First-principles data

1. trigonal Ca₃IrIn₃Ge₂ (P31m, trigonal), arsenic substituting for germanium (As_Ge), substituted fraction x = 1/6: r²SCAN+rVV10 substitution energy -1.21 eV
2. (11-20) trigonal Ga₃N₂P surface (P3m1, trigonal), thickness t = 10.2 Å: HSE06 (remark: doubtful: it includes the strain energy of another functional's geometry) surface energy per unit area 0.54 J/m2
3. BaSrZn4AlSn3 (I212121): HSE06 heat of formation -0.39 eV per atom
4. FeB (Cmcm): HSE06 net spin moment 1.42 Bohr magnetons per atom; vs experiment: FeB (beta-FeB type, Pnma): saturation moment per atom = 0.55 μB (4 K, magnetometry)